## HS$_{2}$O$_{4}$Cl$_{3}$ [P1, triclinic]
r2SCAN+D4 results
magnetization M: 0.0 μB/atom

## Yb$_{2}$ZrS$_{4}$ [I4/mmm, tetragonal]
r2SCAN results
magnetization M: 0.0 μB/atom

## LiAlO2 [I-42d]
r2SCAN results
ΔH$_{f}$: -2.9 eV/atom
experimental value: LiAlO2 (P41212): formation enthalpy -1190 kJ/mol (298 K, Kubaschewski's thermochemical tables)

## LiAgFe$_{2}$Te$_{4}$ [Pm, monoclinic]
r2SCAN results
ρ: 5.20 g/cm^3
energy above the convex hull of competing phases: 48 meV/atom
atomization energy per atom: 3.12 eV/atom

## Mg$_{3}$AsN [Imma, orthorhombic]
HSE06 results
calculated E$_{gap}$: 2.3 eV

## Li$_{2}$NiMoO$_{4}$ [P2/c, monoclinic]
r2SCAN+U results
mean atomic volume: 9 Å³/atom

## Ag2RuSbO6 [Pm]
r2SCAN results
ΔH$_{f}$: -1.0 eV/atom

## Sc3SbTe3 [P21/m]
HSE06 results
calculated E$_{gap}$: 0.2 eV

## Ag3P3H4 [C2/c]
r2SCAN results
mean atomic volume: 17 Å³/atom

## CsMnTe$_{2}$ [I-4m2, tetragonal]
r2SCAN+rVV10 results
mean atomic volume: 37 Å³/atom

## CsHg2AlF6 [Imma]
r2SCAN results
magnetization M: 0.0 μB/atom

## cubic perovskite barium zirconate
PBE0 results
magnetization M: 0.0 μB/atom

## BaPtSb [P-6m2, hexagonal]
r2SCAN results
ΔH$_{f}$: -1.1 eV/atom

## EuNiAl4Si2 [P4/mmm]
r2SCAN results
magnetization M: 0.9 μB/atom

## Bi$_{2}$SnO$_{2}$F$_{4}$ [Cmcm, orthorhombic]
PBE results
magnetization M: 0.0 μB/atom

## FeReF$_{6}$ [P-1, triclinic]
r2SCAN+U results
maximum on-site magnetic moment: 3.48 μ_B
μ$_{0M}$: 0.11 T
FM stabilisation energy against the most favourable competing order: -37.6 meV per magnetic atom

## Rh$_{3}$TiTe$_{6}$ [P-31c, trigonal]
PBEsol results
mean atomic volume: 22 Å³/atom

## Mn(OH)$_{3}$·H$_{2}$O [Pc, monoclinic]
r2SCAN+rVV10 results
ΔH$_{f}$: -1.3 eV/atom

## Na$_{2}$PdBr$_{4}$ [P2$_{1}$/c, monoclinic]
r2SCAN+rVV10 results
magnetization M: 0.0 μB/atom

## Sc$_{3}$Al(BO$_{3}$)$_{4}$ [R32, rhombohedral]
r2SCAN results
mean atomic volume: 10 Å³/atom

## CaAlSi [I4$_{1}$md, tetragonal]
r2SCAN results
shear modulus G: 46 GPa
tensile modulus: 112 GPa

## Bi$_{2}$TeO$_{6}$ [P2$_{1}$/c, monoclinic]
PBEsol results
calculated E$_{gap}$: 1.5 eV

## MnFeSn [P4/nmm, tetragonal]
r2SCAN results
ΔH$_{f}$: 0.1 eV/atom

## double perovskite Cs$_{2}$AgGaBr$_{6}$
HSEsol results
calculated E$_{gap}$: 1.0 eV